Simulation summary

At the r2SCANh level, monoclinic CuGaTeSe in Cc shows a calculated minimum direct band gap of 1.28 eV, a calculated fundamental gap including spin–orbit effects of 1.18 eV, a density of 5.78 g/cm^3 and a signed distance to the hull of all other phases (positive above) of 15 meV per atom. In the lab, CuGaTeSe (I-42d) shows a band gap of 1.4 eV (film, optical transmittance and reflectance).

At the HSE06 hybrid DFT level, orthorhombic SmScSe3 in Pnma (remark: 4f levels left out) shows a calculated minimum direct band gap of 2.36 eV and a calculated fundamental gap including spin–orbit effects of 2.11 eV.

At the HSE06 hybrid DFT level, monoclinic CsV3O8 in P2_1/m shows a calculated minimum direct band gap of 3.61 eV.

According to r2SCANh, rhombohedral LaPaS4 in R-3m has a calculated minimum direct band gap of 2.66 eV, a calculated fundamental gap including spin–orbit effects of 2.33 eV, a density of 5.70 g/cm^3 and a signed distance to the hull of all other phases (positive above) of -39 meV per atom.

At the r2SCAN+U level, triclinic ZnCo3Fe8O16 in P1 shows a calculated minimum direct band gap of 1.81 eV.

At the HSE06 hybrid DFT level, Ruddlesden-Popper Sr2TiO4 shows a calculated minimum direct band gap of 3.71 eV.

According to HSE06 hybrid DFT, rock-salt ZnS has a calculated minimum direct band gap of 3.45 eV. Experimentally, ZnS (sphalerite, F-43m) has a band gap of 3.6 eV (at Γ).

According to HSE06 hybrid DFT, Cu2HgSiSe4 in Pmn21 has a calculated minimum direct band gap of 1.05 eV.

At the HSE06 hybrid DFT level, Mg2As2O7 in C2 shows a calculated minimum direct band gap of 5.52 eV.

According to HSE06 hybrid DFT, monoclinic Ag4GeTe4 in P2_1/c has a calculated minimum direct band gap of 0.82 eV.

According to HSE06 hybrid DFT, orthorhombic Sc2Te3 in Immm has a calculated minimum direct band gap of 1.31 eV and a density of 5.14 g/cm^3. When Sc2Te3 (phase not stated) is measured, the density is 5.29 g/cm³.

At the HSEsol level, rock-salt BaTe shows a calculated minimum direct band gap of 2.58 eV, a density of 5.21 g/cm^3 and a signed distance to the hull of all other phases (positive above) of -297 meV per atom. As measured, BaTe (Fm-3m) has a density of 5.13 g/cm³ (298 K).